First-principles data

ordered In0.25Ga0.75Se (No. 25), Sb replacing Se (Sb_Se) (site 2 of 4), sublattice concentration 1/16 by N12 (remark: doubtful) → calculated widest gap near the Fermi level 0.397 eV
P (Amm2), C substituting for P (site 4 of 4), 1 in 24 by HSE06+D3(BJ) → calculated widest gap near the Fermi level 0.364 eV, calculated gap between filled and empty levels 0.000 eV [experiment: undoped P (black phosphorus (orthorhombic), Cmce): band gap = 0.33 eV (4.4 K, scanning tunneling spectroscopy)]
YKSiS4 (No. 4), Bi replacing Si (Bi_Si), sublattice concentration 1/4 by hybrid DFT (HSE06) → calculated widest gap near the Fermi level 1.793 eV, calculated gap between filled and empty levels 1.082 eV, net spin moment of the cell 1 μB, largest spin moment on one atom 0.252 μB
AuI (No. 67), Te replacing I (Te_I), sublattice concentration 1/16 by r²SCAN+rVV10 → calculated widest gap near the Fermi level 1.222 eV, calculated gap between filled and empty levels 0.000 eV
skippenite (Bi2Se2Te) (R-3m) by HSE06+D3(BJ) → calculated widest gap near the Fermi level 1.275 eV, calculated gap between filled and empty levels 1.275 eV [experiment: Bi2Se2Te (alloy, R-3m): band gap = 0.25 eV (ARPES at 10-80 K)]
ordered Cd0.75Hg0.25Te (No. 156) by DSH → calculated widest gap near the Fermi level 1.187 eV, calculated gap between filled and empty levels 1.187 eV [experiment: Cd0.75Hg0.25Te (alloy, F-43m): optical gap = 1.15 eV (film, electrodeposited as x = 0.72, annealed at 300 C with Hg loss, optical absorption)]
ordered Hg0.5Zn0.5Te (No. 3) by WC → calculated widest gap near the Fermi level 0.228 eV, calculated gap between filled and empty levels 0.228 eV
RbSr2BiO5 (Immm), F substituting for O (6-fold site), 1 in 20 by hybrid DFT (HSE06) → calculated widest gap near the Fermi level 2.288 eV, calculated gap between filled and empty levels 0.000 eV
SrAs2S4 (P1) by DD-r²SCANH → calculated widest gap near the Fermi level 2.556 eV, calculated gap between filled and empty levels 2.556 eV
Mg2Ni3O8 (C2/m), S substituting for O (next to 1 Mg and 2 Ni), 1 in 16 by hybrid DFT (HSE06) → calculated widest gap near the Fermi level 0.622 eV, calculated gap between filled and empty levels 0.000 eV, net spin moment of the cell 2 μB, largest spin moment on one atom 0.863 μB
Al2InB2As5 (No. 1), neutral B-on-Al antisite defect (B_Al) (site 1 of 2), simulation box of 30 atoms by HISS → calculated widest gap near the Fermi level 1.224 eV, calculated gap between filled and empty levels 1.224 eV
InSc2Y3N6 (No. 12), La replacing Y (La_Y) (site 1 of 2), sublattice concentration 1/9 by DD-r²SCANH (remark: doubtful: the cells may differ in a second way, such as a distortion that only some of them made, so their differences needn't come from the stated change) → calculated widest gap near the Fermi level 1.805 eV, calculated gap between filled and empty levels 1.805 eV
LaHS2 (No. 11) by BEEF-vdW → calculated widest gap near the Fermi level 2.587 eV, calculated gap between filled and empty levels 2.587 eV
Pb3O4 (No. 135), As replacing O (As_O) (site 2 of 2), sublattice concentration 1/16 by DFT (LDA) (remark: doubtful) → calculated widest gap near the Fermi level 0.564 eV [experiment: Pb3O4 (P42/mbc): band gap = 2.1 eV (n-type)]
Cd3Hg3S5Te (P3m1), neutral Cd interstitial, 36-atom cell by HSEsol → calculated widest gap near the Fermi level 0.487 eV, calculated gap between filled and empty levels 0.487 eV
BaFe2B2O7 (R32) by DFT (PBEsol) (remark: not the ground state) → calculated widest gap near the Fermi level 0.814 eV, calculated gap between filled and empty levels 0.814 eV
RbNaCuP (P21/m) by hybrid DFT (HSE06) → calculated widest gap near the Fermi level 1.560 eV, calculated gap between filled and empty levels 1.560 eV
Al2GaInO6 (No. 148), Ti replacing In (Ti_In), sublattice concentration 1/4 by hybrid DFT (HSE06) → calculated widest gap near the Fermi level 2.806 eV, calculated gap between filled and empty levels 2.481 eV, net spin moment of the cell 1 μB, largest spin moment on one atom 0.889 μB
Ga2AlLi3O6 (No. 8), neutral O vacancy defect (Vac_O) (site 3 of 4), simulation box of 36 atoms by evGW@r²SCAN → calculated widest gap near the Fermi level 4.436 eV, calculated gap between filled and empty levels 4.436 eV
AlInO3 (No. 146) by DFT (r2SCAN) → calculated widest gap near the Fermi level 3.287 eV, calculated gap between filled and empty levels 3.287 eV
cubic perovskite SrCsF3, O replacing F (O_F), sublattice concentration 1/21 by hybrid DFT (HSE06) → calculated widest gap near the Fermi level 3.638 eV, calculated gap between filled and empty levels 3.638 eV, net spin moment of the cell 1 μB, largest spin moment on one atom 0.927 μB
chalcopyrite ZnSiAs2, Ir replacing Si (Ir_Si), sublattice concentration 1/8 by AM05 (remark: doubtful: the moment doesn't fit the electron count, so bands are partly filled on this k-mesh) → calculated widest gap near the Fermi level 0.288 eV, calculated gap between filled and empty levels 0.000 eV [experiment: undoped ZnSiAs2 (chalcopyrite, I-42d): band gap = 1.7 eV (300 K, direct)]
SeO2 (No. 26), Pb replacing Se (Pb_Se) (site 2 of 2), 12.5% Pb doping by DD-r²SCANH+SOC → calculated widest gap near the Fermi level 2.956 eV, calculated gap between filled and empty levels 2.956 eV
MgCd3Se2Te2 (P3m1), As substituting for Se (site 1 of 4), 1 in 12 by hybrid DFT (HSE06) → calculated widest gap near the Fermi level 1.356 eV, calculated gap between filled and empty levels 0.000 eV